DFT results

tetradymite-type Bi₂Te₂Se, iodine dopant on a tellurium site, site fraction 1/14 / HSE06+D3(BJ) / calculated widest gap near the Fermi level: 0.439 eV / calculated gap between filled and empty levels: 0.000 eV [experiment: undoped Bi2Te2Se (kawazulite, rhombohedral tetradymite-type, R-3m): band gap 0.3 eV (single crystal, 295 K, infrared reflectance with Kramers-Kronig analysis)]
MgFe₂O₄ [P2/m], tin dopant on an iron site, site fraction 1/8 / hybrid DFT (HSE06) / calculated widest gap near the Fermi level: 1.328 eV / calculated gap between filled and empty levels: 0.801 eV / net spin moment of the cell: 4 μB / largest spin moment on one atom: 3.865 μB
zeta-Nb₂O₅, gadolinium dopant on a niobium site, site fraction 1/8 / hybrid DFT (HSE06) (remark: doubtful) / calculated widest gap near the Fermi level: 1.601 eV [experiment: Nb2O5 (phase not stated): band gap 3.4 eV (n-type)]
hexagonal GaTe / B3LYP / calculated widest gap near the Fermi level: 1.275 eV / calculated gap between filled and empty levels: 1.275 eV [experiment: GaTe (P63/mmc): smallest direct gap 1.45 eV (film, optical transmission)]
NaIn₂BiI₆ [R3], bromine dopant on an iodine site (site 1 of 2), doped with 16.7% bromine / hybrid DFT (HSE06) / calculated widest gap near the Fermi level: 2.652 eV / calculated gap between filled and empty levels: 2.652 eV
Mg₂CdZn₂Te₅ [I-4m2], silver dopant on a magnesium site, site fraction 1/10 / DFT (LDA) / calculated widest gap near the Fermi level: 1.102 eV / calculated gap between filled and empty levels: 0.000 eV
chalcopyrite CuAlTe₂, germanium dopant on a copper site, site fraction 1/8 / DFT (PBEsol) / calculated widest gap near the Fermi level: 0.657 eV / calculated gap between filled and empty levels: 0.000 eV [experiment: undoped CuAlTe2 (I-42d): band gap 2.06 eV]
Cs₂SrMgBi₂ [P-4m2], neutral bismuth self-interstitial, simulation box of 24 atoms / hybrid DFT (HSE06) / calculated widest gap near the Fermi level: 0.315 eV / calculated gap between filled and empty levels: 0.311 eV / net spin moment of the cell: 1 μB / largest spin moment on one atom: 0.189 μB
Ba2WO3F4 [Cc] / RS-DDH / calculated widest gap near the Fermi level: 6.867 eV / calculated gap between filled and empty levels: 6.867 eV
orthorhombic BaTiO₃ / hybrid DFT (HSE06) / calculated widest gap near the Fermi level: 3.881 eV / calculated gap between filled and empty levels: 3.881 eV [experiment: BaTiO3 (P4mm): band gap 3.05 eV (approximate value)]
Cu₃VS₂Te₂ [Cmm2], zinc dopant on a copper site (site 2 of 2), site fraction 1/12 / RS-DDH / calculated widest gap near the Fermi level: 0.446 eV / calculated gap between filled and empty levels: 0.446 eV / net spin moment of the cell: 1 μB / largest spin moment on one atom: 0.722 μB
ScGa₃Al₂N₆ [R3] / MGGAC / calculated widest gap near the Fermi level: 3.534 eV / calculated gap between filled and empty levels: 3.534 eV